Calculated properties

compound  symmetry  system  expt.  functional  result
orthorhombic O13Pb4Sb2Sn2  Imm2  -  -  optB88-vdW  ΔEf -1.52 eV atom⁻¹
orthorhombic O2Si  Ima2  +2% [100] uniaxial strain  unstrained O2Si (P3221): volume 12.54 Å³/atom (diffraction)  PET-OMAD-S (machine-learned potential)  volume per atom 18.2 A^3/atom
rhombohedral NiPt2RuSi2  R-3m  at 10 GPa  -  optB86b-vdW  DOS near EF (about ±0.2 eV) 0.821 states/eV per atom
monoclinic NbO8Ti2V  Cm  -1% equibiaxial strain in (001)  -  PBEsol  longest center-to-vertex distance in the Ti coordination polyhedron 2.164 Å; (001) out-of-plane strain 0.832 %